Simulation summary

Compound & Symmetry & Case & Theory & Remark & IP [eV] & experiment \\
\hline
SSb2SeTe & R3m & free-standing 2D crystal, 2 ML & PBE+D3(BJ) & doubtful & 4.97 & - \\
ZnTe & F-43m & (110) surface, 4.4 Å film & WC & - & 5.41 & ionisation energy = 5.75 eV ((110) face) \\